zinc-blende GaP (F-43m) by PBEsol => volume 20.1 Å³ per atom; vs observed: volume = 20.24 Å³/atom (diffraction)
RuO2 (P42/mnm) by PBE => density of states within about 0.2 eV of the Fermi level 0.589 states/eV per atom
AgRu3 (I4/mmm, no. 139) by AM05 => theoretical band gap 0.00 eV
TaW2Mo (F-43m, no. 216) by PET-OMAD-S (machine-learned potential) => lowest optical phonon at the zone centre (negative if imaginary) 165.0 cm⁻¹